DFT results

With DFT-PBEsol, we obtain for Al3Cd2GaS8 (C2) (+4.5% equibiaxial strain in (010), other strain components zero) (remark: doubtful) a hole effective mass (harmonic mean over directions) of 1.118 mₑ.

With optB86b-vdW, we obtain for MoNi6Si6 (P6/mmm) (remark: doubtful) a near-Fermi-level density of states (DOS, window half-width ≈ 0.4 eV) of 0.422 states/eV per atom.

With HSE06@PBE, we obtain for HfO6SiZr (P2) a theoretical Eg of 6.30 eV.

With PBE0@PBE, we obtain for In9Ga3Se6TeS5 (P31m) (-1% biaxial strain in the (0001) plane) a theoretical Eg of 2.16 eV.

Calculations on GaIn3N6Sc2 (P4mm) with DFT-PBE yield a volume of 12.1 Å³ per atom.

Calculations on Ni2PAsSe6 (Cm) (-1.2% biaxial strain in the (001) plane) with DFT (LDA) yield a near-Fermi-level density of states (DOS, window half-width ≈ 0.2 eV) of 0.657 states/eV per atom, a strain energy of 2.800 meV/atom and an average in-plane stress (σxx + σyy)/2 (tensile > 0) of -1.967 GPa.

Calculations on Ag2HgSiTe4 (I-42m) with DFT (LDA) yield an enthalpy of formation of 0.04 eV atom⁻¹.

Calculations on monoclinic HfO2 (P21/c) (-3% biaxial strain in the (100) plane) with HSE06@PBE yield a theoretical direct gap Eg,dir of 5.848 eV. When unstrained HfO2 (monoclinic, P21/c) is measured, the smallest direct gap is 5.61 eV (powder, 300 K, diffuse reflectance).

With PET-OMAD-S (machine-learned potential), we obtain for AgLaO8W2 (C2/m) ((001) plane strained biaxially by -2%) a volume of 13.8 Å³ per atom.

Calculations on Sc3InN4 (C2/m) (at 6 GPa) with PET-OMat-S (machine-learned potential) yield a volume of 11.5 Å³ per atom.

With DFT-PBE, we obtain for GeO4Ti (Pnc2) (keeping the SnGeO4 lattice) an average distance from each atom to its closest neighbor of 1.943 Å and a mean distance between the titanium site and the 6 closest atoms of 2.040 Å.

Calculations on CHf2Si (R-3m) with PET-OMAD-S (machine-learned potential) (remark: without LO-TO splitting) yield a maximum zone-center phonon frequency (no LO-TO splitting) of 589 1/cm.